Simulation summary

When BInPSb [#156] ([1-100] axis strained uniaxially by -1.2%) is calculated with hybrid DFT (HSE06), the calculated band gap is 0.7 eV.

Experimentally, O4ScV (I41/amd) has an optical gap of 3.49 eV (77 K, lowest band of the luminescence excitation spectrum). When scheelite O4ScV is calculated with DD-RSH-CAM, the calculated band gap is 4.9 eV.

When Au2PSe [R-3m] is calculated with rVV10, the calculated band gap is 0.0 eV.

We ran LC-ωPBE on BiNbO6Sn2 [#146] ([11-20] axis strained uniaxially by +1.5%) and found that its calculated band gap is 7.2 eV.

As measured, AuMn (phase not stated) has a band gap of 0 eV (metallic, no gap). When AuMn [#221] is calculated with DFT (PBEsol), the calculated band gap is 0.0 eV.

We ran HSEsol on Ba3Bi2MnO9 [#164] and found that its calculated band gap is 0.0 eV.

Experimentally, GeO2 (amorphous) has an optical gap of 5.63 eV. We ran mBJ+SOC on β-cristobalite-type GeO2 [#122] and found that its calculated band gap is 6.7 eV.

Measurements on unstrained MoRh (phase not stated) find a band gap of 0 eV (a metal, no gap). When MoRh [#123] ((001) in-plane biaxial strain of -0.8%) is calculated with hybrid DFT (HSE06), the calculated band gap is 0.0 eV.